Task: estimate the r²SCAN result for Si3Ge2Sn (Imm2) (remark: doubtful: the gap is so narrow that the bands may be inverted).
Answer: electron effective mass m* 0.16 m_e

Task: estimate the MACE-MPA-0 (machine-learned potential) result for C2 N2 Nb1 Ti5 (#5).
Answer: formation energy from the elements -1.09 eV atom⁻¹

Task: estimate the PET-OMat-S (machine-learned potential) result for Ge1 Si1 Ta1 Ti1 (#25) (+1% uniaxial strain along [010]).
Answer: atomic volume 16.2 Å³ per atom

Q: What does PET-OMat-S (machine-learned potential) give for 2H delafossite CuAlO2 (-1.2% biaxial strain in the (0001) plane)?
A: The frequency of the lowest Γ-point optical mode (negative values denote imaginary frequencies) is 74.00 cm⁻¹.

Q: What does HSE06+D3(BJ) give for O8 Si1 Zr3 (#25)?
A: The calculated band-gap energy is 4.34 eV.

Task: estimate the GGA-PBE result for C2 Mo1 Si1 (#156) (+2.4% biaxial strain in the (0001) plane).
Answer: frequency of the lowest Γ-point optical mode (negative values denote imaginary frequencies) 163.3 cm⁻¹

Q: What does GGA-PBEsol give for NbFeCo3Cu3 (P-4m2)?
A: The atomic volume is 11.6 Å³ per atom.

Task: estimate the GGA-PBE result for magnesium zinc oxide (MgZn2O3) (#8) (+2% uniaxial strain along [010]).
Answer: cell length a 11.86 angstrom, length of lattice vector b 3.363 angstrom, lattice parameter c 7.692 angstrom, density 4.537 g/cm³, average distance from each atom to its closest neighbor 1.999 angstrom and d_min(Zn–first shell) 2.001 angstrom

Task: estimate the MACE-MPA-0 (machine-learned potential) result for O3-type NaCrS2 (-3% biaxial strain in the (0001) plane).
Answer: atomic volume 17.5 Å³ per atom
In experiments on unstrained NaCrS2 (R-3m), the volume is 17.67 Å³/atom (4 K, diffraction).

Task: estimate the MACE-MPA-0+D3(BJ) (machine-learned potential) result for magnesium zinc indium oxide (MgZnIn4O8) (#216).
Answer: formation energy from the elements -1.91 eV atom⁻¹

Task: estimate the r²SCAN result for Ti2Si3C5 (R3m) (-1.2% biaxial strain in the (0001) plane).
Answer: strain energy 4.806 meV atom⁻¹ and ⟨σ_∥⟩ (tension positive) -5.606 GPa

Task: estimate the GGA-PBEsol result for calcium silver cobalt arsenide (CaAgCoAs2) (#119) (-0.75% biaxial strain in the (110) plane) (remark: not the ground state).
Answer: average DOS within approximately ±0.2 eV of the Fermi level 0.720 states/eV per atom, electron spin polarization in an energy window around E_F -47.73 %, largest on-site spin moment 0.782 μB, strain energy 0.435 meV atom⁻¹ and ⟨σ_∥⟩ (tension positive) -0.596 GPa

Q: What does GGA-PBEsol give for NbP (Fm-3m)?
A: The bulk modulus B is 186 GPa.
When NbP (I41md) is measured, the bulk modulus is 207 GPa (synchrotron XRD in a diamond anvil cell).

Task: estimate the SevenNet-0+D3(BJ) (machine-learned potential) result for Se5 Te3 W4 (#8).
Answer: formation energy from the elements -0.45 eV atom⁻¹

Task: estimate the PET-OMat-S (machine-learned potential) result for Au1 Ga1 S1 Te1 (#39) (remark: without LO-TO splitting).
Answer: maximum zone-center phonon frequency (no LO-TO splitting) 301 cm⁻¹

Task: estimate the GGA-PBE result for platinum palladium fluoride (PtPdF8) (#5).
Answer: atomic volume 13.7 Å³ per atom